Computed values

compound	theory	maximum atom-resolved spin moment [Bohr magnetons]	experiment
O3-CrKS2	PBEsol	2.742	ordered moment = 3.04 μB (powder, for Cr, neutron diffraction)